DFT results

Neutral Hg_Te (next to 3 Cd and 1 Hg) in Cd₅HgS₄Te₂ in P1 (24-site supercell, all Δμ = 0 relative to the elemental phases) was studied in r2SCAN, where its formation energy equals 1.9 eV.
Within HSE06, the (10-10) surface of CaPtSn in P-62m (19.1 Å film) is found to have a density of states within about 0.2 eV of the Fermi level of 0.343 states/eV per atom.
Within r2SCAN+D3(BJ), Pd₁₉PtAl₈ in C2 is found to have a density of states within about 0.4 eV of the Fermi level of 0.338 states/eV per atom.
CsTlF₂ in C2/m was studied in SevenNet-l3i5+D3(BJ) (machine-learned potential), where its volume equals 25 Å³/atom.
Be_Sn in A15 Mo₃Sn (1 out of 8) was studied in r2SCAN, where its substitution energy equals -0.4 eV.
Within r2SCAN, neutral Irᵢ in Fr₃IrF₆ in Fm3̄m (30-atom supercell) (remark: doubtful: differences from other cells or methods may come from unequal k-meshes, smearings or other settings) is found to have a largest spin moment on one atom of 0.703 μB.
Within BEEF-vdW, ScNiAl₄(110) in P2₁/m (slab thickness = 11.4 Å) is found to have a density of states within about 0.2 eV of the Fermi level of 0.464 states/eV per atom.
Within r2SCAN+rVV10, CoNi₃Cu₂(112̄0) in P3m1 (slab thickness = 4.9 Å) is found to have a net magnetic moment of 0.7 μB/atom.
brannerite UTi₂O₆(010) (slab thickness = 7.5 Å) was studied in r2SCAN (remark: doubtful: it includes the strain energy of another functional's geometry), where its surface energy equals 1.0 J/m2.
Within HSE06+D3(BJ), a nanosheet of BiSF in Pnma (2 ML) is found to have a theoretical band gap of 2.9 eV.
Within PBEsol, a neutral Ga vacancy (site 2 of 3) in MgLa2Au3Ga4 in P-4m2 (30-atom cell) is found to have a density of states within about 0.4 eV of the Fermi level of 0.560 states/eV per atom.
Within r2SCAN, a neutral Ni vacancy (site 3 of 4) in TaNi9Sb2 in P4/mmm (48-atom cell) is found to have a density of states within about 0.4 eV of the Fermi level of 0.621 states/eV per atom.
Within optB86b-vdW, Mg3RhZn8 in R3m (remark: doubtful: it includes the strain energy of another functional's geometry) is found to have a formation energy of -0.2 eV/atom.
Pt_Zn in wurtzite-derived Zn₂PN₃ (1 out of 12) was studied in r2SCAN+rVV10+SOC (remark: doubtful), where its theoretical widest gap near the Fermi level equals 1.319 eV. Experimentally, undoped Zn2PN3 (Cmc21) has a band gap of 3.7 eV (powder, diffuse reflectance).
V substituting for Sn (site 2 of 2) in HfNbSn2S8 in P3m1 (1 in 6) was studied in TM, where its density of states within about 0.4 eV of the Fermi level equals 0.235 states/eV per atom and its largest spin moment on one atom equals 1.147 μB.
A neutral Ni-on-Ga antisite (4-fold site) in SrPtNiGa2 in P4/nmm (30-atom cell, from the pure elements) was studied in MS1 (remark: doubtful: it includes the strain energy of another functional's geometry), where its formation energy equals 1.6 eV.